{"compound": "CsRb2InCl6", "space_group": "R3", "method": "PBEsol", "energy of formation [eV/atom]": -1.71}
{"compound": "rutile ruthenium dioxide", "method": "r2SCAN+D3(BJ)-ATM", "density of states within about 0.2 eV of the Fermi level [states/eV per atom]": 0.505, "Drude plasma energy (mean over directions) [eV]": 3.410, "Drude plasma energy (in the basal plane) [eV]": 3.467, "Drude plasma energy (along c) [eV]": 3.294, "resistivity times mean free path, ρλ (mean over directions) [10⁻¹⁶ Ω m²]": 14.16, "resistivity times mean free path, ρλ (in the basal plane) [10⁻¹⁶ Ω m²]": 13.78, "experiment": "plasma energy 5.22 eV (Drude term of Drude-Lorentz fit, bulk), plasma energy 3.16 eV (in the basal plane, for light polarised along a, at 10 K and at room temperature, from optical reflectivity, on a single crystal)"}
{"compound": "alpha-tin monosulfide", "space_group": "Pnma", "system": "uniaxial [010] strain of -0.75%", "method": "PBEsol", "remark": "without LO-TO splitting", "top optical phonon [cm-1]": 275}
{"compound": "ordered Hg0.8Zn0.2Se0.4Te0.6", "space_group": "R3m", "method": "HSE06", "calculated band gap [eV]": 0.00}
{"compound": "In2SnSe", "space_group": "I-42d", "method": "r²SCAN", "lattice constant a [Å]": 6.377, "lattice constant c [Å]": 13.03, "density [g/cm³]": 5.356, "mean distance to the nearest neighbour [Å]": 2.778}
{"compound": "Ag2AuZr", "space_group": "I-4m2", "method": "EAM (force field)", "remark": "doubtful: it relaxed to a cell whose proportions differ from the given one's by over 8%", "lowest optical phonon at the zone centre (negative if imaginary) [cm⁻¹]": 101.8}
{"compound": "NbCoSi2", "space_group": "P4/nmm", "method": "HSE12s", "lowest optical phonon at the zone centre (negative if imaginary) [cm⁻¹]": 151.0}
{"compound": "KNbO3", "space_group": "Amm2", "system": "+3.38% shear strain between [001] and [100]", "method": "GW (G₀W₀@r2SCAN)", "calculated band gap [eV]": 3.64}